First-principles data

At the BEEF-vdW level, the (110) facet of intermetallic DyAl (Pm-3m, #221) (film thickness 5.0 Å) shows a surface energy per unit area of 0.8 J m-2.
According to DFT (r2SCAN), intermetallic Ru3Ir (Pmmn, #59) has an average volume per atom of 14 A^3/atom.
According to N12-SX, the (001) facet of radium telluride RaTe (Fm-3m, #225) (film thickness 10.7 Å) has a computed minimum direct energy gap of 2.654 eV.
According to hybrid DFT (HSE06), a S-for-O substitution (S_O) (next to 1 Ga and 2 Ta) in wolframite-type GaO4Ta (12.5% S doping) has a unit cell dimension a of 4.793 angstrom, a b of 5.877 angstrom, a c-axis length of 5.053 angstrom, an average distance from the dopant site to its 3 nearest neighbors of 2.407 angstrom and a volumetric strain based on volume per atom of 11.02 %.
At the EAM (force field) level, Ti4Ta4W3 (C2/m) shows a minimum optical phonon frequency ω_min at the Γ point (imaginary modes negative) of 41.16 1/cm.
According to PET-OMat-S (machine-learned potential), Ag5Au3Ca2In4Mg2 (Cm, #8) has an incompressibility of 53 GPa.
According to DFT (r2SCAN), C2S5SeTl4 (C2, #5) has a computed band-gap energy of 1.9 eV.
According to hybrid DFT (HSE06), the (101) surface of BaZnSe2 (P42/m) (12.8 Å film) has an ionization energy of 5.9 eV.
According to N12-SX, a two-dimensional crystal of AgGaP2S6 (C2, #5) (1-layer) has an E_vac − E_CBM of 3.9 eV.
At the r2SCAN+rVV10 level, neutral Al on the Au site (Al_Au) in intermetallic Sr2Au2Al (Fdd2, #43) (30-atom host supercell, chemical potentials taken from the elemental phases) (remark: doubtful: it includes the strain energy of another functional's geometry) shows a formation energy of 1.1 eV.
According to MS0, BaPdO3 (C2/m) (remark: doubtful: it includes the strain energy of another functional's geometry) has a formation enthalpy of -1.8 eV per atom.
According to PET-OMat-S (machine-learned potential), MnPt4Fe2Co3 (P2/m) has an average volume per atom of 13 A^3/atom.
According to TASK, GaS (C2/m) has a hole effective mass (harmonic mean over directions) of 0.886 mₑ.
At the vdW-DF3-opt2 level, the titanium gallium carbide Ti3GaC (Pm-3m, #221) shows an electronic density of states near the Fermi level (within about 0.4 eV) of 0.682 states/eV per atom.
According to DFT-PBEsol, a (10-10) film of Sr2Zn6Ga3 (about 13 Å thick (on the ordered crystal's own axes), with Al for the outermost Ga) has an electronic density of states near the Fermi level (within about 0.2 eV) of 0.434 states/eV per atom.
At the MS-PBEl level, the calcium nickel antimonide Ca6NiSb2 (P-62m, #189) shows an electronic density of states near the Fermi level (within about 0.2 eV) of 0.663 states/eV per atom.
At the DFT-PBEsol level, the neutral Ga self-interstitial (Ga_i) in zinc chromium gallium selenide Zn2Cr3GaSe8 (R-3m, #166) (28-atom host supercell, chemical potentials taken from the elemental phases) (remark: not the ground state) shows a formation energy of 1.4 eV.
According to DFT-PBEsol, HgIn4P4S (R3m) has an incompressibility of 65 GPa.
According to optB88-vdW, a Cu-for-Pt substitution (Cu_Pt) in intermetallic PtZn3 (Pm-3m, #221) (1 out of 8) (remark: doubtful: it includes the strain energy of another functional's geometry) has a substitution energy E_sub of 1.3 eV.
According to DFT (r2SCAN), fluorite-type H2Ti has an average volume per atom of 7 A^3/atom. In the lab, it shows a volume of 7.25 Å³/atom (diffraction).
According to DFT-PBEsol, Ga substituting for Ge in GeSi12C (R3m) (1 in 4) has a substitution energy E_sub of 0.5 eV.
According to DFT (r2SCAN), Mn6Rh5Pd (Cmmm) has a magnetization M of 2.2 μ_B/atom.
At the DFT (LDA) level, a two-dimensional crystal of MoS5SeTa2 (Cm, #8) (2-layer-thick film) shows an electronic density of states near the Fermi level (within about 0.2 eV) of 0.619 states/eV per atom.
According to hybrid DFT (HSE06), a neutral O interstitial in NaZr2TiF11 (C2/m) (30-atom cell) has a computed HOMO-LUMO gap of 2.510 eV, a total spin moment per cell of 2 μ_B and a max. atomic spin moment ms of 0.787 μ_B.